Computed values

LaPd5Ag2 (I4/mmm) / PBEsol / density of states within about 0.2 eV of the Fermi level: 0.314 states/eV per atom / shear modulus (Hill average): 43.94 GPa / Young's modulus (Hill average): 119.3 GPa / elastic constant C11: 186.6 GPa / elastic constant C12: 99.20 GPa / elastic constant C13: 128.9 GPa
BaAgF5 (P-1), (010) surface, 13.5 Å film / PBEsol / theoretical band gap: 1.3 eV
SrScCuTe3 (P21/m) / PET-OMAD-S (machine-learned potential) / lowest optical phonon at the zone centre (negative if imaginary): 36.67 cm⁻¹
Sr2ZnSb2 (Cmc21) / PET-MAD-S 1.6 (machine-learned potential) / formation energy: -1.0 eV/atom
Y2Se3(10-11) surface (R-3c), film 8.8 angstroms in thickness / HSE06 / theoretical band gap: 2.8 eV
K2TlBr3(010) surface (Immm), film 9.8 angstroms in thickness / PBEsol / surface energy: 0.1 J/m2
Y2Rh3Si (R-3m), neutral boron interstitial defect (B_i), 24-atom simulation cell, with respect to the elemental phases / r²SCAN / formation energy: 1.3 eV
ordered In0.125Ga0.5Al0.375N (Cm), magnesium-on-aluminum substitution (MgAl) (site 3 of 3), 1 of 9 replaced / r²SCAN (remark: doubtful: the moment doesn't fit the electron count, so bands are partly filled on this k-mesh) / net spin moment of the cell: 0.741 μB / largest spin moment on one atom: 0.091 μB
HfSn4S2Se8 (P3m1) / r2SCAN+rVV10 (remark: doubtful: it includes the strain energy of another functional's geometry) / formation energy: -0.7 eV/atom
LaSO(110) surface (Cmce), film 8.0 angstroms in thickness / PBEsol+D3(BJ) (remark: doubtful: it includes the strain energy of another functional's geometry) / surface energy: 1.4 J/m2
AuIn8Bi2, (100)-cut slab, around 8 Å in thickness, indices relative to the ordered structure's axes, outermost In exchanged for Sn / r²SCAN (remark: doubtful) / density of states within about 0.2 eV of the Fermi level: 0.608 states/eV per atom
Ba3FeSb2O6 (P-3m1) / MACE-MPA-0 (machine-learned potential) (remark: not the ground state) / elastic constant C11: 77.93 GPa / elastic constant C12: 79.90 GPa / elastic constant C13: 38.61 GPa / elastic constant C33: 131.0 GPa / elastic constant C44: -2.75 GPa
NbNi(110) surface (P4/mmm), film 9.6 angstroms in thickness / r²SCAN / surface energy: 2.4 J/m2
BaAuZn2Si(100) surface (I4mm), film 8.8 angstroms in thickness / PET-OMat-S (machine-learned potential) / surface energy: 0.6 J/m2
ScPd4Au3 (I4/mmm), (100) surface, 6.1 Å film / HSE06 / work function: 4.6 eV
MoTe2 (P-6m2), tantalum-on-molybdenum substitution (TaMo) (site 2 of 3), 1 of 12 replaced / LDA / theoretical widest gap near the Fermi level: 0.577 eV / theoretical gap between filled and empty levels: 0.000 eV; vs experiment: undoped MoTe2 (2H hexagonal, P63/mmc): band gap 0.83 eV